Formula  Symmetry  System  Method  Remark  Result  experimental value
adsorbate-free Cu(111) surface  -  ordered monolayer of the thiol C6H6S (R-SH → RS* + ½ H2, R = phenyl), coverage 4.55 molecules nm⁻², 2 per surface cell  optB88-vdW on rev-vdW-DF2 geometries  not checked against measurements; without the metal adatoms that real thiolates bind  per-molecule reaction energy ΔE$_r$ (from the uncoated surface and gaseous reactant, ΔE$_r$ < 0 favorable) -1.45 eV  -
Si-terminated TaSi$_2$(10$\bar{1}$2) slab with one Br atom substituted for Si in its uppermost atomic plane  -  Br displaced from the lattice site after relaxation  BEEF-vdW on rescaled rev-vdW-DF2 geometries  the same calculation in rev-vdW-DF2 missed its lab check on pure metals  incorporation energy of Br in place of Si (Br supplied by gaseous HBr minus ½ H$_2$, displaced atom going to crystalline Si) -0.86 eV; segregation energy E$_{seg}$ with respect to the same type of site at a depth of 4.2 Å (negative if this site is favoured) -4.63 eV  -
elementary step Al(CH$_3$)$_2$F* + * → Al(CH$_3$)$_2$* + F* on Al$_3$Ta(110) with Al termination  -  -  optB88-vdW//rev-vdW-DF2  this method puts whole depositions too far uphill  ΔE$_r$ (each adsorbed species calculated separately) 0.63 eV  -
single H trapped at an O vacancy in amorphous Ga–Zn–O with an Ga:Zn cation ratio of 1:2  -  -  DD-PBE0  a learned potential made the glass; not checked against measurements  standard deviation across sites of the minimum activation energy for a single hop of H from a metal to a hydroxyl, in the +1 charge state 0.24 eV; SD over sites of the lowest one-hop barrier, H moving among the metal atoms, q = +1 0.73 eV  -
amorphous SiO2 of ordinary density, built by bond switching  -  one CO2 molecule, at one cell's bottleneck, in a ring of 7 Si and 7 O atoms, centred 2.42 Å from the nearest atom of the undisturbed glass, closest contact C to O 2.55 Å  rev-vdW-DF2 on r²SCAN+rVV10 geometries  not checked against measurements; the glass is a bond-switching model  activation energy for permeation, from the gas phase to the top of the easiest path through the glass 0.77 eV; migration energy E$_m$ (deepest site to the peak of the lowest-barrier path across the glass) 1.17 eV  -
amorphous In-Ga-Zn oxide (In:Ga:Zn = 3:1:2)  -  O atom (neighbours Ga at 1.89 Å (which has 4 O), Zn at 2.00 Å (3 O), In at 2.20 Å (6 O), In at 2.41 Å (6 O); 2.61 Å from the defect) at an O vacancy holding one H (charge +1; as H on metal; the missing O was bonded to 3 In and 1 Zn; nearest metals Zn at 1.7 Å, In at 2.2 Å, In at 2.5 Å, In at 2.6 Å and In at 3.4 Å)  r²SCAN  not checked against measurements; a learned potential made the glass; includes a lasting rearrangement of the glass; without the cell's charged background, about 0.2 eV higher per unit of positive charge; with the core hole its sign may differ  O 1s binding energy shift without final-state effects, relative to the O average in the defect-free film 0.39 eV; O 1s binding energy shift in the initial-state approximation, relative to the same atom without the defect 0.41 eV  -
decomposition of surface-bound MoOCl$_4$ to surface-bound MoOCl$_3$ and Cl on Mo(110) with 3.6 coadsorbed C$_2$H$_5$ per nm²  -  lateral cell area: 1.12 nm²  rev-vdW-DF2  this method missed its lab check on clean surfaces' barriers; the layer rearranges into a higher form than its reference, and a lower one may exist; the clean surface's value is doubtful  change in transition-state energy from the clean surface, with both energies relative to the gas 0.59 eV  -
one Mo adatom on pseudomorphic 2 ML Mo/W(110)  -  -  transition-state theory on RPBE with r²SCAN+rVV10's prefactor  not checked against measurements; the added element's arrangement is assumed  per-path rate constant for hopping in the lowest-barrier direction at 25 °C 180 s⁻¹; per-path rate constant for hopping in the lowest-barrier direction at 100 °C 19000 s⁻¹; per-path rate constant for hopping in the lowest-barrier direction at 250 °C 3.9e+06 s⁻¹; per-path rate constant for hopping in the lowest-barrier direction at 400 °C 7.3e+07 s⁻¹  -
a free-standing (001) film of 6 cation layers cut from polar orthorhombic (Pca21) ZrO2  -  polar axis c, with 1 × (O replaced by N on the positive face and H⁺ added on the negative face) per 27 Å² cell  r²SCAN+rVV10  not checked against measurements  ECN of cation layer 1 from the P+ surface 5.1; ECN of cation layer 2 from the P+ surface 6.7; ECN of cation layer 3 from the P+ surface 6.7; ECN of cation layer 4 from the P+ surface 6.8; ECN of cation layer 5 from the P+ surface 6.6; ECN of cation layer 6 from the P+ surface 5.7  -
transition state of the gas-phase silylation Cu(P(CH3)3)Cp + SiH4 → Cu(P(CH3)3)(SiH3) + CpH  -  on the S = 0 spin surface  ωB97X-D3(BJ)  -  bond-breaking Cu···C distance 2.14 Å; breaking-bond Cu-C MBO 0.79; bond-breaking H···Si distance 2.04 Å; breaking-bond H-Si MBO 0.26; distance between the Cu and Si atoms of the bond being made 2.33 Å; Mayer bond order between the bond-forming Cu and Si atoms 0.67  -
the aqueous cleavage of the Sn-O bond of Sn(OH)3-OSn(OH)3 (a cluster model of SnO2) by Cl⁻  -  3 further explicit waters, etchant at 1 mol/L, a path on which the metal first binds the new group  B3LYP-D4/C-PCM  this method missed its lab check; the metal has fewer neighbors than in many solids, so may react far more easily than its film; the metal may hold too few waters; ωB97M-V's barriers on metals are below measured ones; forms with a further bridge, which can be much lower, were left out  ΔG(lower → upper point) at T = 25 °C using the barrier-determining pair from ωB97M-V 44.5 kJ/mol  -
the aqueous cleavage of the Si-C bond of Si(OH)3-CH2SiH3 (a cluster model of SiC or SiCO) by water  -  3 further explicit waters, in pure water, associative path  ωB97M-V/SMD//B3LYP-D4  this method missed its lab check; the change with temperature is unreliable  ΔG‡ at 80 °C (maximum rise in G from the reactants or any prior minimum) 193.3 kJ/mol; common logarithm of the transition-state theory (TST) rate per bond per second in pure water at 80 °C -15.7; ΔG‡ at 160 °C (maximum rise in G from the reactants or any prior minimum) 208.1 kJ/mol; common logarithm of the transition-state theory (TST) rate per bond per second in pure water at 160 °C -12.1  -
amorphous SiCN:H with a hydrogen content of 39 at.% (simulation cell Si$_{36}$N$_{22}$C$_{28}$H$_{54}$)  -  reaction Si-C + HCl → Si-Cl + H-C of one molecule with one Si-C bond, one bond selected for low E$_{TS}$, r = 1.92 Å, θ(Si–C–X) = 93°/102°/146°, nearest neighbors of attacked Si: 2 N and 2 C, of leaving C: 1 H and 3 Si  r²SCAN+rVV10  the glass is a bond-switching model  ΔZPE of the pre-reaction complex (vs. free molecule + bare glass) 0.03 eV; change in zero-point energy on reaction (from the free molecule and the empty glass) 0.18 eV  -
HF$_2$⁻-induced splitting of the Si–N bond of the water-solvated silicon nitride cluster Si(NHSiH$_3$)$_2$(NH$_2$)-NHSiH$_3$  -  extra explicit waters: 3, etchant: 1 M, mechanism: associative  LC-ωPBE-D3(BJ)/SMD//B3LYP-D4  this method missed its lab check  free energy of the Si–N bond-breaking transition state TS4 relative to the isolated reactants at 25 °C 23.7 kJ/mol; Gibbs free energy of the product complex relative to the separated reactants at 25 °C -30.1 kJ/mol  -
ordered Hf$_{0.5}$Zr$_{0.5}$O$_2$  Pc  N substituting for O, polar orthorhombic phase, Hf and Zr in alternate (001) planes, charge +2, spin 1/2, on the O site with 2 Hf and 1 Zr at a mean 2.11 Å, about C1 symmetry, nucleus: Hf with 7 O at 2.07 to 2.28 Å, 3.1 Å from the atom with the most spin  HSE06  -  Voronoi spin population of the atom 0.008 electrons; atomic s spin population ρ$_s$ (PAW sphere) 0.001 electrons; N$_p$↑ − N$_p$↓ in the atom's PAW sphere 0.001 electrons; N$_d$↑ − N$_d$↓ in the atom's PAW sphere 0.006 electrons  -
rutile titanium(IV) oxide  P4$_2$/mnm  H at an interstitial site, charge +1, Cs symmetry, local vibrational mode: the 2nd highest of 2, a bend or wag of H across its bond to O  r²SCAN  the perfect host has unstable modes in r2SCAN  ¹⁶O → ¹⁸O isotope shift of the harmonic frequency for an O atom 0.98 Å from the defect H atom -1.7 cm-1  -
adsorbate-free CoSi$_2$(111) cut to expose an intact Si-Co-Si sandwich layer  -  surface Si atom (bonded to 3 Co and 3 Si, and to F of the adsorbate; 0.1 Å below the adsorbate-free surface's top heavy atom) beside adsorbed atomic F, adsorbed at a surface density of 0.91 × 10¹⁴ per cm²  RPBE ΔSCF on r²SCAN+rVV10 geometries  its lab check passed, but had no case like this  binding energy of the Si 2p3/2 photoemission line (zero at the Fermi level, calibrated using one measured line) 99.81 eV; binding energy offset of the silicon 2p3/2 photoemission peak from the substrate's own peak 0.31 eV  -
Si0.5Ge0.5(100)-(2×1), with one H on each dimer atom  -  surface Si atom (bonded to H, Si and Ge, and to F of the adsorbate; level with the adsorbate-free surface's top heavy atom) beside reacted NF3 (split into F2N (on Ge) and F (on Si)), coverage 0.82 per nm²  HSE06 ΔSCF on r²SCAN+rVV10 geometries  one random arrangement of the alloy; other products may be lower  Si 2p3/2 XPS binding energy referred to the vacuum level of the surface before adsorption and calibrated to a single measured peak 105.32 eV; binding energy offset of the silicon 2p3/2 photoemission peak from the substrate's own peak 1.32 eV  -
splitting of SiH$_3$-OH at its Si-O bond by HF$_2$⁻ dissolved in water  -  extra explicit waters: 3, etchant: 1 M, mechanism: associative  ωB97M-V/C-PCM//B3LYP-D4  this method missed its lab check; no saddle was found, so a constrained structure stands in for it  Gibbs free energy of TS3 (Si-O bond cleavage) relative to the separated reactants at 25 °C 35.7 kJ/mol  -
Ir-for-Pt substitution in a freestanding 1T-phase PtSe$_2$ monolayer  -  -  HSE06  a hybrid suits the metal reservoir poorly; a lower bound, as the guest's own compounds aren't counted; not checked against measurements  defect formation energy in the neutral charge state, Pt-rich limit, bulk fcc Ir as the Ir reservoir 0.91 eV; defect formation energy in the neutral charge state, Se-rich limit, bulk fcc Ir as the Ir reservoir -0.64 eV  -
single Cl-for-O substitution in an amorphous InGaZnO$_4$ model obtained by cooling at 270 K ps⁻¹  -  E$_F$ = E$_C$, with ½Cl$_2$ and ½O$_2$ as reference states  HISS  a learned potential made the glass; not checked against measurements  standard deviation of the defect formation energy across sites (q = +1) 0.87 eV  -
polar o-Hf$_{0.5}$Zr$_{0.5}$O$_2$ with 6.25% of the cations replaced by Sc and 1.56% of the O sites left vacant as compensation  -  (111) film under -1% biaxial strain, one quasirandom Hf$_{15}$Zr$_{15}$Sc$_2$O$_{63}$ supercell, lowest of the unconstrained polarization-reversal paths found, 32 f.u. reversed  r²SCAN+rVV10  not checked against measurements  polarization reversal barrier 35.4 meV per formula unit  -
non-crystalline In–Ga–Zn oxide with [In]:[Ga]:[Zn] = 1:4:1  -  Ga atom (neighbours O at 1.86, 1.91, 1.92 and 2.13 Å; H at 1.83 Å; nearest metal Ga at 3.00 Å; 1.83 Å from the defect) with the most spin in its sphere at an O vacancy holding two H (charge +1; as H2; the missing O was bonded to 1 In and 2 Ga; nearest metals Ga at 2.1 Å, In at 2.5 Å, Ga at 2.6 Å, Ga at 2.9 Å and Ga at 3.4 Å)  r²SCAN  a learned potential made the glass; this form is never the stable one in HSE06  s contribution to the local spin moment in the PAW sphere 0.075 electrons; n$_p$↑ − n$_p$↓ within the atomic PAW sphere 0.092 electrons; atomic d spin population ρ$_d$ within the PAW radius 0.014 electrons  -
Pd$_4$Sc$_5$Si$_6$  Immm  lattice parameters a < b < c  r²SCAN  -  lattice parameter a 3.983 Å; b-axis length 9.464 Å; cell parameter along the c axis 13.210 Å  a = 3.977, b = 9.46, c = 13.159 Å (293 K, diffraction, on the paper's own axes)